First-principles data

r2SCAN meta-GGA run on CuSrP [P6_3/mmc] finished: theoretical band gap = 0.00 eV
SevenNet-l3i5 (machine-learned potential) run on SnGeTe2 [R-3m] finished: formation energy = -0.18 eV/atom
r2SCAN meta-GGA run on MoTi2ZrSi8 [C222] finished: density of states within about 0.4 eV of the Fermi level = 0.324 states/eV per atom
PET-OMAD-S (machine-learned potential) run on GaInPAs [Cm], uniaxial strain ∥ [010]: +1.5% finished: energy relative to the unstrained cell = 1.393 meV/atom, uniaxial stress, positive in tension = 1.240 GPa
r2SCAN meta-GGA run on HZO [Pc], under 4 GPa finished: volume = 11.3 Å³/atom
PBE0@PBE run on Hf2SnSrO6 [Pmm2] finished: theoretical band gap = 4.62 eV
PW91 run on tetragonal PTO [P4mm], uniaxial strain ∥ [100]: +2.4% finished: theoretical smallest direct gap = 2.816 eV
r2SCAN meta-GGA run on HfSnNbS6 [P3m1] finished: density of states within about 0.2 eV of the Fermi level = 0.258 states/eV per atom
DFT (PBE) run on FeNi3 [Fm-3m] finished: lattice constant a = 5.645 Å, density = 8.565 g/cm³, mean distance to the nearest neighbour = 2.444 Å
DFT (PBEsol) run on CsPbI2Br [Pmmm], started as P21/m finished: energy relative to the Pmmm structure = -0.24 meV/atom
PBE+U run on CsRb2Co2F9 [P63/mmc] finished: volume = 17.8 Å³/atom
PET-OMat-S (machine-learned potential) run on Y2PdZnSn4 [P4/mmm] finished: bulk modulus = 65 GPa
DFT (PBE) run on Li2SbOF5 [P3_1] finished: theoretical band gap = 2.56 eV
BLYP run on In5N2P3 [Cm] finished: theoretical band gap = 0.00 eV
DFT (PBE) run on Pr12Mn5Bi [Immm] finished: formation energy = 0.06 eV/atom
DFT (PBEsol) run on MoW2O9 [Cmmm], ε_biax = +2% in the (010) plane finished: mean in-plane stress, positive in tension = 8.913 GPa
DFT (PBEsol) run on GeSiO4 [Cc], +2% equibiaxial strain in (100), other strain components zero finished: mean electron effective mass = 0.54 m_e
DFT (PBE) run on W2C [Pbcn] finished: formation energy = -0.06 eV/atom; vs measured: W2C (P-3m1): formation enthalpy -26.4 kJ/mol (298 K)
MACE-MPA-0 (machine-learned potential) run on TiPbSe3 [Amm2] finished: volume = 27.6 Å³/atom
SevenNet-0 (machine-learned potential) run on YMn2O4 [C2/c], +1% biaxial strain in the (001) plane (remark: not the ground state) finished: energy relative to the unstrained cell = 1.437 meV/atom, mean in-plane stress, positive in tension = 1.696 GPa
DFT-LDA run on Mo2WNbGe8 [Pmmm], uniaxial strain ∥ [100]: +1% finished: density of states within about 0.4 eV of the Fermi level = 0.298 states/eV per atom
DFT-LDA run on HgPb2H6 [I4/mmm] finished: density of states at the Fermi level = 0.210 states/eV per atom
SevenNet-0+D3(BJ) (machine-learned potential) run on W2S3Se [P-3m1], ε_biax = +1.2% in the (0001) plane finished: volume = 18.5 Å³/atom
DFT (PBE) run on WSSe, sheet, -1% biaxial strain in its plane finished: energy relative to the unstrained cell = 3.131 meV/atom, mean in-plane stress, positive in tension = -1.641 N/m
PET-OMat-S (machine-learned potential) run on ZrPt2Si3 [Pmc21] finished: formation energy = -0.67 eV/atom
PET-OMAD-S (machine-learned potential) run on TaSi [Pnma] finished: volume = 15.0 Å³/atom
DFT-LDA run on cubic K2TeCl6 [Fm-3m], at 4 GPa finished: theoretical smallest direct gap = 2.439 eV
MACE-MPA-0 (machine-learned potential) run on SnMg3O [Pm-3m] finished: volume = 16.3 Å³/atom
DFT-LDA run on rock-salt HfC [Fm-3m] (remark: without LO-TO splitting) finished: highest zone-center phonon frequency = 471 cm-1
DFT (PBEsol) run on BaSrZrSnO6 [F-43m] finished: formation energy = -2.89 eV/atom
DFT (PBEsol) run on BaFCl [P4/nmm] finished: volume = 22.5 Å³/atom; vs measured: volume 23.56 Å³/atom (diffraction)
DFT (PBEsol) run on MoWO6 [P4cc], +2% equibiaxial strain in (110), other strain components zero (remark: doubtful) finished: mean electron effective mass = 0.24 m_e